DFT results

Calculations on SrCaRu2O6 (space group I-42m) (-2.4% biaxial (001) strain at constant perpendicular cell length) with r²SCAN yield a spin polarisation near the Fermi level of -96.70 %, a largest spin moment on one atom of 1.417 μB, an energy relative to the unstrained cell of 19.94 meV/atom and a mean in-plane stress, positive in tension of -11.36 GPa. As measured, NaPO3 (P21/c) has a volume of 13.00 Å³/atom (diffraction). Calculations on NaPO3 (space group R-3c) with LDA yield a volume of 7.7 Å³/atom. Calculations on lutetium orthotantalate (space group P-4m2) with LDA (remark: doubtful) yield a mean electron effective mass of 0.63 m_e. With revTPSS, we obtain for CaAl2HfO6 (space group Pmma) (Pmma order with 67% unlike pairs) (remark: doubtful: it includes the strain energy of another functional's geometry) an energy relative to the Imm2 order of 10.98 meV/atom. With PET-OMat-S (machine-learned potential), we obtain for HfAgGe (space group I4/mmm) an elastic constant C44 of 43.37 GPa. With r²SCAN+D3(BJ), we obtain for Hf2ZrTiSe8 (space group P-3m1) (+2.4% biaxial (0001) strain at constant perpendicular cell length) a mean distance to the nearest neighbour of 2.664 Å, a shortest distance from Ti to its first shell of neighbours of 2.610 Å and a longest distance from Ti to its first shell of neighbours of 2.610 Å. With PET-OMat-S+D3(BJ) (machine-learned potential), we obtain for Ba2ZrSnO6 (space group P4/mmm) (+0.5% biaxial strain in the (001) plane) (remark: without LO-TO splitting) a highest zone-center phonon frequency of 698 cm-1. With GGA-PBEsol, we obtain for Hf2Ta3NbC6 (space group Pm) (-3% biaxial (001) strain at constant perpendicular cell length) a density of states within about 0.4 eV of the Fermi level of 0.275 states/eV per atom, an energy relative to the unstrained cell of 50.39 meV/atom and a mean in-plane stress, positive in tension of -25.23 GPa. With GGA-PBE, we obtain for In3Ga2AlSb6 (space group Cm) a calculated band gap of 0.00 eV. Calculations on t-zirconium(IV) oxide (uniaxial [001] strain of +1%) with PW91 yield a mean electron effective mass of 0.79 m_e. With RPBE, we obtain for rock-salt ZrN (space group Fm-3m) (remark: without LO-TO splitting) a highest zone-center phonon frequency of 464 cm-1. Calculations on MgY4ScRh2 (space group R-3m) with GGA-PBE yield a volume of 23.4 Å³/atom. With MACE-MPA-0 (machine-learned potential), we obtain for Pb3SSe2 (space group P-3m1) a formation energy of -0.56 eV/atom. Calculations on Sc2InGaN4 (space group I4/mmm) ((001) biaxial strain, ε = -1.5%) with GGA-PBE yield a volume of 11.3 Å³/atom. With MACE-MPA-0 (machine-learned potential), we obtain for HfTiSe4 (space group I-4m2) (remark: without LO-TO splitting) a highest zone-center phonon frequency of 150 cm-1. With GGA-PBEsol, we obtain for CoNiSn2 (space group P-3m1) a density of 8.880 g/cm³, a mean distance to the nearest neighbour of 2.556 Å, a lattice constant a of 3.879 Å, a lattice constant c of 5.095 Å and a mean distance from the Ni site to its 8 nearest neighbours of 2.578 Å.